First-principles data

crystal	space group	case	method	theoretical band-gap energy [eV]	observed
triclinic Si4AsN3O2	P1	P1-ordered, unlike-pair fraction 54%	evGW@r2SCAN	5.42	-
C4H4N8O2	P21/c	at 6 GPa	N12-SX	3.09	-
3R-WS2	-	-	GGA-PBEsol	1.10	optical gap 2.07 eV (3R)
monoclinic InAlCl6 (indium aluminum chloride)	C2	under uniaxial strain of +1.5% in the [100] direction	r2SCAN+rVV10	4.33	-
rhombohedral intermetallic Ru2CoNi2Al3	R3m	-	PBEsol+DMFT	0.00	-
rhombohedral Hg3Zn2S5 (mercury zinc sulfide)	R3m	-	r²SCAN	0.35	-
monoclinic RuO4 (ruthenium oxide)	C2/c	-	DD-r2SCANH	4.68	-
monoclinic SbSe2	C2/m	-	DD-RSH-CAM	1.06	-
Fe2CoGe	P4/mmm	-	LDA	0.00	-
tetragonal Y2S2Te	I4/mmm	in the unit cell of Bi2S2Te	HSE	0.85	-
monoclinic La6AgAuO12 (lanthanum silver gold oxide)	C2/m	(001) biaxial strain, ε = -4.5%	r²SCAN	1.57	-
tetragonal K4OBr2	I4/mmm	under uniaxial strain of +1% in the [110] direction	GGA-PBEsol	0.99	-
rhombohedral CO2	R-3c	-	GW (G0W0 from r2SCAN)	10.78	-
1T-PtTe2	-	(0001) biaxial strain, ε = +2%	HSE12s	0.00	PtTe2 (1T monolayer, P-3m1): band gap 0.51 eV (monolayer, film, scanning tunneling spectroscopy)
Ag3BrI2	Imm2	-	MS-PBEl	1.58	-
keatite (SiO2)	P43212	-4.5% uniaxial strain along [110], other dimensions held	GGA-PBEsol	5.66	unstrained SiO2 (phase not stated): band gap 9.0 eV (indirect)
tetragonal Fe6Sc2N (iron scandium nitride)	P4/mmm	-	LDA	0.00	-
B2 RhFe	Pm-3m	-	GGA-PBEsol	0.00	-
tetragonal intermetallic TiIr2Ni	I-4m2	-	PBEsol+DMFT	0.00	-
cubic intermetallic CrRh3	Pm-3m	(001) biaxial strain, ε = -2%	LDA	0.00	-
tetragonal intermetallic TiFeGa	I4mm	in the unit cell of VFeGa	HSE	0.00	-
CrPt5As	P4/mmm	-	OFR2	0.00	-
monoclinic intermetallic HfZrGa2	C2	(100) biaxial strain, ε = -4.5%	LDA	0.00	-
cubic Mg2GeSe4	Fd-3m	+1.5% biaxial strain in (001), no Poisson relaxation	optB88-vdW	0.00	unstrained Mg2GeSe4 (orthorhombic, Pnma): band gap 2.02 eV (single crystal)